hexagonal NaSc2Mg2B6 (space group P-6m2) / r²SCAN / volume 12.7 Å^3/atom
rhombohedral Ti2HgO (space group R-3m) / r²SCAN / volume 14.2 Å^3/atom
skutterudite NiP3 / r²SCAN / volume 14.8 Å^3/atom; vs measured: volume 14.92 Å³/atom (diffraction)
tetragonal InBrCl2 (space group P42/mnm) / r2SCAN+rVV10 / volume 26.3 Å^3/atom
monoclinic NiPd3Si4 (space group P21/m) / r²SCAN / volume 14.1 Å^3/atom
cubic KBiS2 (space group Fd-3m) / r2SCAN+rVV10 / volume 26.5 Å^3/atom; vs measured: KBiS2 (R-3m): volume 27.18 Å³/atom (293 K, diffraction)
monoclinic Hf5O9S (space group P21/c) / r²SCAN / volume 12.0 Å^3/atom
triclinic In2SiO5 (space group P-1) / r²SCAN / volume 12.3 Å^3/atom
cubic Ti7Pt8InSi8 (space group F-43m) / r²SCAN / volume 17.1 Å^3/atom
monoclinic Na7Be8MnSiO4(AsO4)7 (space group C2) / r²SCAN / volume 11.8 Å^3/atom
Fe15In(CO3)16 (space group P-1) / r2SCAN+U / volume 10.0 Å^3/atom
tetragonal La2Ni5P5 (space group I4/mmm) / r²SCAN / volume 16.0 Å^3/atom
trigonal K2Ba5Pt4Zn4C12 (space group P-3m1) / r2SCAN+rVV10 / volume 19.9 Å^3/atom
monoclinic AgBiP2S6 (space group P21) / r2SCAN+rVV10 / volume 21.7 Å^3/atom; vs measured: AgBiP2S6 (P-1): volume 21.67 Å³/atom (293 K, diffraction)
monoclinic Pt15MoS16 (space group C2/m) / r²SCAN / volume 17.4 Å^3/atom
cubic CsSm63 (space group Fm-3m) / r²SCAN / volume 34.3 Å^3/atom
tetragonal Ba27O26(O2) (space group I4/mmm) / r²SCAN / volume 21.1 Å^3/atom
monoclinic Hf4As8O27 (space group P21) / r²SCAN / volume 15.8 Å^3/atom
triclinic Zr8Ge8Sb2AsTe5 (space group P1) / r²SCAN / volume 21.5 Å^3/atom
tetragonal Ba3SiO5 (space group I4/mcm) / HSE / volume 16.7 Å^3/atom; vs measured: volume 16.62 Å³/atom (diffraction)
monoclinic GeNbSe (space group C2/m) / r2SCAN+rVV10 / volume 18.5 Å^3/atom
hexagonal AlTe (space group P63/mmc) / r²SCAN / volume 32.7 Å^3/atom
CaLa4Te4 (space group I4/m) / r²SCAN / volume 36.2 Å^3/atom
rhombohedral HfPt3 (space group R-3m) / r²SCAN / volume 16.0 Å^3/atom; vs measured: HfPt3 (P63/mmc): volume 15.83 Å³/atom (diffraction)
LuV30C30H (space group R-3) / r²SCAN / volume 9.1 Å^3/atom
La31SnO32Se8S16 (space group Cm) / r²SCAN / volume 20.5 Å^3/atom
monoclinic Cu2CdGeTeS3 (space group Cm) / r2SCAN+rVV10 / volume 21.5 Å^3/atom
triclinic Zn12AuHf11O36 (space group P1) / HSE / volume 11.6 Å^3/atom
monoclinic Cs2Cu4TiMoTe4Se4 (space group C2) / r²SCAN / volume 33.1 Å^3/atom
perovskite CdSnO3 / r²SCAN / volume 12.1 Å^3/atom
tetragonal Li6Ba8Zn2NF23 (space group I4/mmm) / r²SCAN / volume 13.2 Å^3/atom
rhombohedral Sc3AlO6 (space group R-3) / r²SCAN / volume 11.0 Å^3/atom